Calculated properties

We ran DFT (r2SCAN) on B4 Be1 Sc1 (Cmmm, orthorhombic) and found that its ρ_calc is 3.17 g/cc, its energy relative to the most stable decomposition products is -11 meV atom⁻¹, its cohesive energy E_c is 5.96 eV per atom and its total density of states (TDOS) at E_F is 0.12 per eV per atom.

We ran r2SCAN, from the optical spectrum on In1 S2 Ta1 (P-6m2, hexagonal) (wavelength: 633, thickness: 10) and found that its conduction-electron plasma energy is 3.09 eV.

We ran r2SCAN+rVV10 on hollandite TiO2 (I4/m) and found that its pressure derivative of the average refractive index (dn/dP) is 2.88 10⁻³ per GPa, its maximum M_2 (longitudinal acoustic mode) is 6.08 10⁻¹⁵ s³/kg and its Brillouin figure (n⁷p²/ρv)_max is 468.8 10⁻⁹ m² s/kg.

We ran hybrid DFT (HSE06) on Ca1 N2 Sn1 (I-42d, tetragonal) and found that its heat of formation is -0.39 eV per atom.

We ran r2SCAN, static, by perturbation theory on B1 Ba1 H5 (P63mc, hexagonal) and found that its powder d_eff in the static limit is 1.46 pm/V and its zero-frequency NLO coefficient d for co-polarized fields, maximized over direction is 3.57 pm/V.

We ran r2SCAN+rVV10 on B1 F5 K2 (C2/c, monoclinic) (no spin) and found that its cell volume per atom is 16.9 Å³/atom.

We ran DFT (PBEsol) on ThTe (Pm-3m) and found that its ρ_ph(300 K) along the highest-conductivity axis, with SOC is 8.41 μΩ cm, its electrical resistivity anisotropy ratio (max/min) including spin-orbit coupling is 1, its electrical resistivity due to phonon scattering at 77 K in the Ziman approximation, with spin-orbit interaction is 1.61 μΩ cm, its phonon-limited temperature coefficient of resistivity α (300 K, SOC included) is 0.35 % per K, its Drude relaxation time at 300 K with spin-orbit coupling is 36.2 fs and its PBEsol plasma energy including spin-orbit coupling is 4.01 eV.

As measured, CaTiO3 (orthorhombic perovskite, Pnma) has a smallest direct gap of 3.5 eV (Gamma-Gamma, approximate). We ran hybrid DFT (HSE06) on calcium titanium trioxide (CaTiO3) (R-3, rhombohedral) and found that its calculated direct gap E_g^dir is 5.43 eV.

We ran DFT (r2SCAN) on Be1 Si1 Zr1 (P-6m2, hexagonal) and found that its ρ_ph(300 K) along the best-conducting direction (r2SCAN) is 12.93 μΩ cm, its resistivity ratio of the least conductive to the most conductive direction at the r2SCAN level is 1.13, its r2SCAN electron-phonon resistivity at 77 K in the Ziman approximation is 1.16 μΩ cm, its relative temperature coefficient of the electron-phonon resistivity, d(ln ρ)/dT, at 300 K is 0.437 % per K, its r2SCAN Drude scattering time τ at 300 K is 63.9 fs and its unscreened plasma frequency ω_p from the r²SCAN functional is 2.34 eV.

When SbAsTe3 (P3m1) is calculated with optB86b-vdW, the ρ_calc is 6.22 g/cc and the energy relative to the most stable decomposition products is 19 meV atom⁻¹.

When NeP2 (P63/mmc) is calculated with r2SCAN+D4, averaged at 300 K, the average effective mass of holes is 2.01 m_0.

We ran DFT (r2SCAN) on Ba1 Ni2 S2 (I4/mmm, tetragonal) and found that its fraction of incident solar radiation absorbed by a flat surface is 67 % and its daylight transmittance at a film thickness of 200 nm is 0.0 %.

When MgGa2S4 (P-3m1) is calculated with r2SCAN+rVV10, the net spin moment is 0.00 μB per atom.

When InS (Pnnm) is measured, the density is 5.18 g/cm³. We ran r2SCAN+rVV10 on indium(II) sulfide (InS) (R-3m, rhombohedral) and found that its ρ_calc is 5.22 g/cc, its energy relative to the most stable decomposition products is 95 meV atom⁻¹ and its cohesive energy E_c is 3.47 eV per atom.

When GdRh3B2 (P6/mmm) is calculated with DFT (r2SCAN), the ρ_calc is 10.26 g/cc, the energy relative to the most stable decomposition products is 2 meV atom⁻¹, the cohesive energy E_c is 6.20 eV per atom and the total density of states (TDOS) at E_F is 0.50 per eV per atom.

We ran DFT (r2SCAN) on Ba1 O6 Pb1 Sn2 (Imm2, orthorhombic) (temperature: 300, carriers: electrons, doping: 19) and found that its μ_e (AMSET, 300 K, second-best axis) is 60 cm² V⁻¹ s⁻¹, its ratio of POP to total scattering rate for electrons in the pristine crystal at T = 300 K is 96 %, its electron drift mobility μ computed using AMSET at a carrier density of 10¹⁹ cm⁻³ and 300 K is 111 cm² V⁻¹ s⁻¹, its σ (AMSET, n_e = 10¹⁹ cm⁻³, T = 300 K) is 179 S/cm, its deformation potential constant E_1 for electrons is 11.10 eV and its electronic contribution to the dielectric constant as entered in AMSET is 4.8.

When Br2 Hf1 O1 (Immm, orthorhombic) is calculated with DFT (r2SCAN) (remark: without LO-TO splitting), the highest-frequency Γ mode without LO–TO splitting is 457 cm-1.

When Cs1 Cu2 S2 (I4/mmm, tetragonal) is calculated with r2SCAN+rVV10, the cell volume per atom is 21.0 Å³/atom.

We ran a calculation of effective masses (r2SCAN on HSE06's structure, without spin-orbit coupling) on Cs2 H6 Ir1 Tl1 (Fm-3m, cubic) and found that its magnitude of the exchange splitting of the valence band edge is 0.00 eV and its larger of mean m_e* and mean m_h* at the r²SCAN level is 16.11 m_0.

When As2 Ir2 Sr1 (P3221, trigonal) (temperature: 300, grain: 50) is calculated with Boltzmann equation in r2SCAN, the isotropic average of the lattice thermal conductivity tensor at 300 K (Boltzmann transport, r2SCAN meta-GGA) is 2.79 W/mK, the lattice thermal conductivity along the least conductive direction at 300 K (BTE, r2SCAN) is 2.18 W/mK, the lattice thermal conductivity anisotropy ratio κ_max/κ_min at 300 K (BTE, r2SCAN) is 1.83, the mean fractional phonon linewidth at T = 300 K from r²SCAN Boltzmann transport calculations is 1.3 %, the off-diagonal share of the lattice thermal conductivity at 300 K from r2SCAN Boltzmann transport is 4 % and the r2SCAN lattice thermal conductivity at 300 K for a grain size of 50 nm is 1.4 W/mK.

We ran r2SCAN+rVV10 on Au2 Li1 P1 (I41/amd, tetragonal) and found that its net spin moment is 0.00 μB per atom.

When cubic perovskite PbMoO3 (Pm-3m) is calculated with r2SCAN, for the best-conducting or the mean polarisation, the first plasmon energy E_p (best-conducting or mean polarisation) is 11.88 eV.

We ran r2SCAN, averaged at 300 K on LiCaAs (Pnma) and found that its average effective mass of holes is 0.44 m_0.

We ran PBEsol, at 300 K with vibrations on C1 Hf5 Si3 (P63/mcm, hexagonal) and found that its atomic volume at 300 K with phonon contributions (PBEsol) is 16.30 Å³/atom.

When RbSO3Br (P-3m1) is calculated with DFT (r2SCAN), the calculated VBM–CBM gap is 4.45 eV.

We ran DFT (r2SCAN) on Mg5Ga3 (P-31m) and found that its bandwidth of hyperbolic dispersion is 0.00 eV, its C* is 0.00, its CIE L* is 93, its CIELAB a* is 0.00, its CIE b* is 0.00 and its smallest eigenvalue of the plasma frequency tensor is 5.66 eV.

As measured, ZrS3 (P21/m) has a formation enthalpy of -619.8 kJ/mol (powder, assessed value from Chemical Thermodynamics of Zirconium). We ran HSE06+D3 on zirconium trisulphide (ZrS3) (P21/m, monoclinic) and found that its heat of formation is -1.44 eV per atom.

When Ir4 Mg1 Rh4 (P-3m1, trigonal) is calculated with DFT (r2SCAN), the heat of formation is -0.15 eV per atom.

We ran DFT (r2SCAN) on iron arsenide sulfide (FeAsS) (P21212, orthorhombic) and found that its net spin moment is 0.00 μB per atom.

We ran DFT (r2SCAN) on Al2 Ni1 Si1 Sr1 (I4mm, tetragonal) and found that its ρ_calc is 4.10 g/cc, its energy relative to the most stable decomposition products is 86 meV atom⁻¹, its cohesive energy E_c is 4.14 eV per atom and its total density of states (TDOS) at E_F is 0.38 per eV per atom.

When Ga2 Li1 Zr1 (Fm-3m, cubic) is calculated with DFT (PBEsol), the calculated VBM–CBM gap is 0.00 eV.

When RbAlTe2 (I4/mcm) is calculated with r2SCAN+rVV10, the ρ_calc is 4.49 g/cc, the energy relative to the most stable decomposition products is -85 meV atom⁻¹ and the cohesive energy E_c is 3.34 eV per atom.